Formula  Symmetry  System  Method  Remark  Result  experimental value
YPtGa  Pnma  -  r2SCAN meta-GGA  -  density 10.07 g/cm³; energy above competing phases -74 meV/atom; cohesive energy 5.41 eV/atom; states at Fermi level 0.52 per eV per atom  -
lanthanum copper oxytelluride  P4/nmm  gap: HSE06, wavelength: 589, thickness: 500  HSE06 (with r²SCAN's spin-orbit coupling added)  -  theoretical band gap with spin-orbit coupling 2.00 eV; theoretical excess of the least direct gap over the band gap with spin-orbit coupling 0.00 eV  band gap 2.3 eV (ZrCuSiAs type)
BaIn3Pt  I4mm  -  r2SCAN meta-GGA  -  theoretical band gap 0.0 eV  -
B5Be6CsNa2O15  C2  -  r2SCAN meta-GGA  -  density 2.70 g/cm³; energy above competing phases 7 meV/atom; cohesive energy 6.13 eV/atom  -
pseudowollastonite-type strontium germanate  -  -  HSE06 hybrid DFT  -  theoretical band gap 5.3 eV  band gap 5.2 eV (optical transmission)
calcite-type indium borate  -  -  full matrix elements in PBEsol, on HSE06's bands  not converged  hole mobility from full matrix elements 6 cm²/(V s)  -
AlSc3Si2(112) slab  Immm  -  r2SCAN meta-GGA  -  work function 3.9 eV  -
Ag2CdGeS4  Pmn21  (010) surface  r²SCAN+rVV10  -  surface energy 0.3 J/m2  -
PbSb2Te4  R-3m  temperature: 600, carriers: holes, doping: 19  r2SCAN meta-GGA  -  rate at which polar phonons scatter holes in the pure crystal at 600 K 77.0 per ps; holes' deformation potential 4.9 eV; electronic permittivity, as AMSET was given it 31.4  -
AsGe3P2  C2/m  -  HSE06 hybrid DFT  -  theoretical band gap 1.4 eV  -
Cs2HgSiTe4  I-42m  -  r²SCANh  -  net magnetic moment 0.0 μB/atom  -
Heusler Co2MnTi  Fm-3m  -  r2SCAN meta-GGA  -  theoretical band gap 0.0 eV  -